Simulation summary

PET-OMat-S (machine-learned potential) gives a substitutional Pb impurity at the Sb site (site 2 of 3) in Ba$_2$Pd$_3$Sb$_4$Y (C222) (sublattice concentration 1/12) a substitution energy E$_{sub}$ of 0.60 eV. GGA-PBEsol predicts that the neutral Cr vacancy in CCrHfN (Cm) (relative to the pure elements, supercell of 32 atoms) has a formation energy of 3.35 eV. EAM (force field) predicts that MoTaW$_2$ (F$\bar{4}$3m) has a longitudinal sound velocity v$_l$ (polycrystalline) of 5.074 km s⁻¹, a transverse elastic wave velocity in the polycrystal of 2.710 km s⁻¹ and a Debye characteristic temperature from elastic data of 355.6 K. r2SCAN+D3(BJ)-ATM predicts that AlO$_3$V (110) (P2$_1$/m) (10.4 Å thick film) (remark: not the ground state; doubtful: it includes the strain energy of another functional's geometry) has a surface energy per unit area of 1.33 J m⁻². HSE06 hybrid DFT predicts that a substitutional Hf impurity at the Ti site in Sn$_4$TaTi (I4/mcm) (sublattice concentration 1/4) has a DOS near E$_F$ (about ±0.4 eV) of 0.426 states/eV per atom. r2SCAN meta-GGA predicts that Zr2Co2Al (P4/mbm) has a ΔE$_f$ of -0.34 eV per atom. HSE06 hybrid DFT predicts that Au$_3$PdSr$_4$Zn$_4$ (Pm) has a ΔE$_f$ of -0.56 eV per atom. HSE06 hybrid DFT predicts that the (101) surface of Li2GeF6 (P42/mnm) (8.1 Å film) has an EA of 1.72 eV. GGA-PBEsol gives a substitutional Si impurity at the Ge site in AlCoGe (P4/nmm) (sublattice concentration 1/8) a substitution energy E$_{sub}$ of -0.39 eV. r2SCAN+D3(BJ) gives N$_2$OTaY (110) (Pmc2$_1$) (12.5 Å thick film) a calculated direct gap E$_g$,dir of 2.764 eV. Measurements on bulk N2OTaY (alloy, Pnma) find a band gap of 2.1 eV (diffuse reflectance). EAM (force field) gives AgCu$_2$Pt (I4/mmm) (remark: doubtful: it relaxed to a cell whose proportions differ from the given one's by over 8%) a volume of 13.5 A^3/atom. r2SCAN meta-GGA gives Al$_3$HfScZr (Imm2) a DOS near E$_F$ (about ±0.4 eV) of 0.695 states/eV per atom and an enthalpy of mixing ΔH$_{mix}$ from the Imma end members ScZr$_2$Al$_3$ and ScHf$_2$Al$_3$ of -0.053 meV atom⁻¹.